DFT results

Zn4Te2SSe in C2, C2 order | GGA-PBEsol | E_f: -0.53 eV per atom
K3Cu3As2 in R-3m, -3% biaxial strain in the (0001) plane | r²SCAN | lattice parameter a: 5.571 angstrom | lattice parameter c: 21.00 angstrom | crystal density: 4.040 g cm⁻³ | mean nearest-neighbour distance: 2.719 angstrom | minimum first-shell distance around K: 3.223 angstrom | first-shell K bond distance (max.): 3.852 angstrom
GaInCdSe4 in I-4, tetragonal, ε_biax = -4.5% in the (110) plane | GLLB-SC | hole conductivity effective mass (directional harmonic mean): 0.303 m_e
rock-salt NaF in Fm-3m, -2% uniaxial strain along [110] | GGA-PBE | crystal density: 2.723 g cm⁻³ | mean nearest-neighbour distance: 2.332 angstrom | minimum first-shell distance around Na: 2.332 angstrom | first-shell Na bond distance (max.): 2.355 angstrom | average strain perpendicular to the loading direction: 0.492 %; vs experiment: unstrained NaF (Fm-3m): density 2.79 g/cm³ (293 K)
FeLiS2 in C2/m, monoclinic | GGA-PBEsol | magnetic moment: 0.00 Bohr magnetons per atom
ordered Cd0.25Mg0.5Zn0.25O in Pm, monoclinic | GGA-PBEsol | E_f: -1.96 eV per atom
SrSO3 (strontium sulphite) in P2_1/m, monoclinic | SevenNet-0 (machine-learned potential) | atomic volume: 14.6 Å3/atom
Sn3Ge5 in Cm | GGA-PBEsol | lattice parameter a: 15.72 angstrom | lattice parameter b: 4.229 angstrom | lattice parameter c: 7.333 angstrom | crystal density: 5.520 g cm⁻³ | mean nearest-neighbour distance: 2.559 angstrom | β (conventional cell): 117.4 deg
Al4Co4Sr3 in I-43m, cubic | GGA-PBE | atomic volume: 19.9 Å3/atom
Ti2SSe3 in P3m1, on the lattice of Mo2SSe3 | PBE+D3(BJ) | mean nearest-neighbour distance: 2.476 angstrom | average distance from the Ti site to its 6 nearest neighbors: 2.491 angstrom
6H-ZnS in P63mc, -4.5% biaxial strain in the (0001) plane | Stillinger-Weber (force field) | atomic volume: 19.1 Å3/atom; vs experiment: unstrained ZnS (16-layer polytype, P63mc): volume 19.78 Å³/atom (diffraction)
brannerite-type ZnV2O6 in C2/m | GLLB-SC | hole conductivity effective mass (directional harmonic mean): 1.474 m_e
ordered Sc0.25Ga0.5Al0.25N in P3m1, trigonal, (0001)-plane biaxial strain: +3.6%, cell clamped out of plane | PET-OMat-S (machine-learned potential) | strain energy: 35.39 meV per atom | average in-plane stress (tensile positive): 11.94 GPa
YNbO4 (yttrium orthoniobate) in Imm2, orthorhombic | GGA-PBE | atomic volume: 22.2 Å3/atom; vs experiment: YNbO4 (C2/c): volume 12.22 Å³/atom (diffraction)
LiCaGa in P-6m2, -2.4% biaxial strain in the (0001) plane | r²SCAN+D4 (remark: doubtful) | electronic density of states near the Fermi level (within about 0.2 eV): 0.855 states/eV per atom
Co8W3Ti in P-4m2, tetragonal | EAM (force field) | atomic volume: 12.9 Å3/atom